{"compound": "ReZrS4", "space_group": "P-6m2, no. 187", "system": "-1% (0001) biaxial strain", "method": "PBE+D3(BJ)", "volume per atom [Å^3/atom]": 19}
{"compound": "Zr4TiN5", "space_group": "Immm, no. 71", "method": "SevenNet-0 (machine-learned potential)", "volume per atom [Å^3/atom]": 12}
{"compound": "ZrTe2", "space_group": "Pa-3", "method": "MACE-MPA-0 (machine-learned potential)", "volume per atom [Å^3/atom]": 31}
{"compound": "ZnMg3O4", "space_group": "P4/mmm, no. 123", "system": "at 20 GPa", "method": "PET-OMat-S (machine-learned potential)", "volume per atom [Å^3/atom]": 9}
{"compound": "AuAgZn2", "space_group": "Fm-3m", "system": "+1.6% biaxial strain in the (001) plane", "method": "PBE", "volume per atom [Å^3/atom]": 16, "experiment": "unstrained AuAgZn2 (Fm-3m): volume 15.60 Å³/atom (diffraction)"}
{"compound": "Fe4Ba2P3Br3", "space_group": "Amm2, no. 38", "system": "-3% uniaxial strain parallel to [100]", "method": "PET-OMat-S (machine-learned potential)", "volume per atom [Å^3/atom]": 24}
{"compound": "Ge2Sb2Se2Te3", "space_group": "Cm, no. 8", "system": "+1.5% (001) biaxial strain", "method": "LDA", "volume per atom [Å^3/atom]": 29}
{"compound": "SnTiPb2O6", "space_group": "Pmm2, no. 25", "system": "-1.5% (001) biaxial strain", "method": "LDA", "volume per atom [Å^3/atom]": 13}
{"compound": "CuBiSeO", "space_group": "P4/nmm, no. 129", "system": "at 2.5 GPa", "method": "PBEsol", "volume per atom [Å^3/atom]": 16}
{"compound": "L12 ScAl3", "space_group": "Pm-3m", "method": "LDA", "volume per atom [Å^3/atom]": 16}
{"compound": "Sn4GeSeTe4", "space_group": "R3m, no. 160", "system": "at 3 GPa", "method": "PET-OMat-S (machine-learned potential)", "volume per atom [Å^3/atom]": 29}
{"compound": "HgMnSSe", "space_group": "Cm", "system": "+4.5% biaxial strain in the (001) plane", "method": "PET-OMat-S (machine-learned potential)", "remark": "doubtful", "volume per atom [Å^3/atom]": 28}
{"compound": "Cd3SSeTe", "space_group": "P3m1, no. 156", "method": "TPSS", "volume per atom [Å^3/atom]": 30}
{"compound": "GdMg2", "space_group": "Fd-3m", "method": "PBEsol", "volume per atom [Å^3/atom]": 26, "experiment": "volume 26.27 Å³/atom (diffraction)"}
{"compound": "Hf2Sr2O5Te", "space_group": "I422, no. 97", "system": "at 6 GPa", "method": "PET-MAD-S 1.6 (machine-learned potential)", "volume per atom [Å^3/atom]": 16}
{"compound": "alpha-CdSO4", "space_group": "Pmn21", "system": "+1.5% biaxial strain in the (001) plane", "method": "PBE", "volume per atom [Å^3/atom]": 13, "experiment": "unstrained CdSO4 (Pmn21): volume 12.12 Å³/atom (diffraction)"}
{"compound": "RhRu3", "space_group": "Pmm2, no. 25", "method": "PET-OMat-S (machine-learned potential)", "volume per atom [Å^3/atom]": 14}
{"compound": "MoWTaP3", "space_group": "R3, no. 146", "method": "PBEsol", "volume per atom [Å^3/atom]": 15}
{"compound": "Zr2VPd3Si3", "space_group": "Amm2", "method": "PBE", "volume per atom [Å^3/atom]": 16}
{"compound": "Sc3Ga5BAl3N12", "space_group": "P31m, no. 157", "system": "-3% (10-10) biaxial strain", "method": "r2SCAN", "volume per atom [Å^3/atom]": 11}
{"compound": "Sn2InPd", "space_group": "P-3m1, no. 164", "system": "+2.4% (10-10) biaxial strain", "method": "PBEsol", "volume per atom [Å^3/atom]": 24}
{"compound": "CoGe", "space_group": "F-43m, no. 216", "method": "LDA", "volume per atom [Å^3/atom]": 17}
{"compound": "3R-WS2", "space_group": "R3m, no. 160", "method": "PET-OMAD-S+D3(BJ) (machine-learned potential)", "volume per atom [Å^3/atom]": 16, "experiment": "volume 17.74 Å³/atom (diffraction)"}
{"compound": "SnHfPb2O6", "space_group": "P4/mmm, no. 123", "method": "PBEsol", "volume per atom [Å^3/atom]": 14}